Calculated properties

| Formula | Symmetry | System | Functional | Remark | Mean atomic volume [Å^3/atom] | experiment |
|---|---|---|---|---|---|---|
| GeHfRu2 | #225 | - | hybrid DFT (HSE06) | - | 14.9 | - |
| Bi2Sn3Sb6 | R3m | - | hybrid DFT (HSE06) | - | 30.7 | - |
| Pt2RhZn | #65 | -1.5% biaxial strain in the (001) plane | hybrid DFT (HSE06) | - | 14.1 | - |
| zinc-blende GaAs | F-43m | - | BLYP | - | 25.5 | volume 22.59 Å³/atom (diffraction) |
| Ge2La2Sc | #71 | - | hybrid DFT (HSE06) | - | 26.4 | - |
| F5KNaORbTi | #44 | - | DFT (PBEsol) | - | 14.8 | - |
| NiAs-type IrSn | - | at 3 GPa | hybrid DFT (HSE06) | - | 18.9 | IrSn (P63/mmc) at ambient pressure: volume 19.05 Å³/atom (diffraction) |
| Pt2Ni2CuRu3 | Fmmm | +2% biaxial strain in the (001) plane | DFT (r2SCAN) | - | 13.3 | - |
| GaIn3PSb3 | #160 | at 0.5 GPa | PET-OMat-S (machine-learned potential) | - | 31.9 | - |
| S3SeSnTa | #156 | - | r²SCAN+rVV10 | - | 22.0 | - |
| Zr2RuIn | P4/mmm | - | DFT (PBEsol) | - | 19.4 | - |
| CsS3Sn | #2 | - | DFT (PBEsol) | - | 31.2 | - |
| C2TiZr | #123 | - | DFT (PBEsol) | - | 11.4 | - |
| Bi2LiO6Ru | #146 | - | DFT (r2SCAN) | not the ground state | 12.6 | - |
| NiTiV3Zn | #139 | - | r²SCAN+rVV10 | - | 13.2 | - |
| Fe4PdTa | #216 | - | r²SCAN+rVV10 | - | 12.9 | - |